First-principles data

Formula; Space group; System; Method; Remark; Result; observed
gallium monosulfide; R3m; (0001)-plane biaxial strain: +1.5%; r2SCAN0; -; calculated smallest valence-to-conduction band gap at the same k-point 3.299 eV; unstrained GaS (P63/mmc): smallest direct gap = 2.92 eV (modulated reflectance at room temperature)
MgCdZn3Te5; R3m; -; DFT-PBEsol; -; "hole conductivity effective mass (directional harmonic mean) 0.257 m_e; Hill shear modulus 17.89 GPa; modulus of elasticity (Hill average) 47.32 GPa; elastic constant C11 69.27 GPa; elastic constant C12 33.14 GPa"; -
AgFeSb; P4/nmm; -; r2SCAN+rVV10; -; calculated bandgap energy 0.00 eV; -
Ca2ZrSnN4; P2/m; under 4 GPa pressure; DFT-PBEsol; without LO-TO splitting; highest-frequency Γ mode without LO–TO splitting 623 cm^-1; -